Computed values

HSE06 defect energies in mass action predicts that 4H-SiC, doped with 10^20 cm⁻³ Al, grown at 2200 °C with anion share 1 has a log10 of the holes per cm³ of 18.92, a log10 of the solubility per cm³ of 20.30 and a supersaturation of -0.280 eV.
DD-r2SCANH gives orthorhombic K2NaAlP2 in #72 a theoretical band gap of 2.99 eV.
VASP (PBE) predicts that 100 nm Ge:P ([P] = 1×10²⁰ cm⁻³) on Ge:Ga ([Ga] = 1×10¹⁷ cm⁻³) after a 680 °C/55 s anneal has an active dopant at the surface of 6.61 10¹⁹ cm⁻³.
r2SCAN gives monoclinic BaHgF4 in #12 a magnetic moment of 0.00 μB per atom.
r2SCAN predicts that the (311) surface of LiCoO2 in Fd-3m (no spin) (remark: may be polar) has a surface energy of 2.24 J/m².
r2SCAN gives tetragonal YBi3(AsO4)4 in #115 a volume of 13.9 Å³ per atom.
rev-vdW-DF2 predicts that trigonal HgCl2 in #164 has a density of 5.83 g/cm³ and an energy above competing phases of 36 meV/atom. In the lab, HgCl2 (Pnma) shows a density of 5.44 g/cm³.
r2SCAN predicts that cubic perovskite SrMnO3 has a volume of 10.9 Å³ per atom. In the lab, SrMnO3 (P63/mmc) shows a volume of 11.64 Å³/atom (diffraction).
r2SCAN gives trigonal Mg2Hf3 in #164 a formation energy of 0.06 eV per atom.
DD-RSH-CAM with spin-orbit coupling predicts that CdZnSeS in R3m has a theoretical excess of the least direct gap over the band gap by DD-RSH-CAM of 0.00 eV.
r2SCAN gives tetragonal La4Ni2ZnSn in #140 a volume of 26.8 Å³ per atom.
r2SCAN predicts that rhombohedral LaAuO2 in #166 has an energy above competing phases of 62 meV/atom.
r2SCAN predicts that trigonal Ni2Ga2Ge in #164 has a formation energy of -0.31 eV per atom.
r2SCAN+rVV10 gives trigonal LaTiSbO6 in #149 a density of 5.53 g/cm³ and a cohesive energy of 6.12 eV/atom.
PBEsol gives (Lu12)(Al4Ga4)(Al8Ga4)O48:Ce garnet a lattice constant of the host of 11.947 Å.
HSE06, with the vacuum from r2SCAN+rVV10 predicts that the (100) surface of InSbO4 in Cmmm has an ionisation energy by HSE06 of 8.71 eV and an electron affinity by HSE06 of 6.15 eV.
r2SCAN gives monoclinic Lu3Cu4Sn4(20-1) surface in #12 an adsorption energy of whole NH3 in r2SCAN of -1.29 eV.
PBE saddle and defect formation energies gives a polycrystal of Al + 0.24% Mg with 60 nm grains separated by Σ5(310) boundaries an activation energy of the metal in the covered boundary of 0.882 eV.
HSE06 predicts that monoclinic VO2(NO3) in #11 has a theoretical band gap of 3.08 eV.
r2SCAN+rVV10 gives monoclinic NiPdO4 in #14 a density of 6.76 g/cm³, an energy above competing phases of 56 meV/atom and a cohesive energy of 4.13 eV/atom.
PBE predicts that a surface of HS–Si–NH–Si(O)–PH2 dimers subjected to a strain of −1% has a strain and crowding energy of 1.23 eV per dimer.
r2SCAN+rVV10 predicts that CsPd2Sb2 in I4/mmm has a formation energy of -0.48 eV per atom.
r2SCAN gives orthorhombic NaTlCdF6 in #44 a magnetic moment of 0.00 μB per atom.
r2SCAN predicts that the (10-17) surface of LuSc4N5 in R-3m (remark: may be polar) has a surface energy of 2.07 J/m².
r2SCAN predicts that tetragonal LiSrSF in #129 has a bulk modulus of 55 GPa.
BEEF-vdW, with faces that PET-OMat relaxed and DFT didn't gives scheelite YNbO4 a formation energy of a 5 nm particle, from slabs that a learned potential alone relaxed of -3.115 eV per atom.
r2SCAN predicts that Cu6ZnGa in Fm-3m has a volume of 12.0 Å³ per atom.
effective-mass theory with HSE06 parameters and dopant level gives 2×10¹³ cm⁻³ Ge-doped GaAs with +0.52% lattice strain a binding energy of 26.6 meV and a rms radius of 3.59 nm.
VASP (PBEsol) gives SnS containing 10^19.55 Tl atoms/cm³, grown at 550 °C and anion richness 1 (0 = anion-poor, 1 = anion-rich) a log10 of the holes per cm³ of 19.91, a log10 of the compensating charge per cm³ of 13.26, a log10 of the solubility per cm³ of 20.68 and a supersaturation of -0.414 eV.
r2SCAN gives the (100) surface of BaRu3C in Pm-3m a work function of 1.95 eV.
G0W0 with the Bethe-Salpeter equation (from r2SCAN) predicts that β-Ca2SiO4 has a theoretical optical gap by G0W0 and the Bethe-Salpeter equation of 7.15 eV, an energy of the lowest direct exciton by G0W0 and the Bethe-Salpeter equation of 7.15 eV and a theoretical binding energy of the exciton that the optical gap counts of 0.69 eV.
PBE gives tetragonal ThGa in #141 a magnetic moment of 0.00 μB per atom.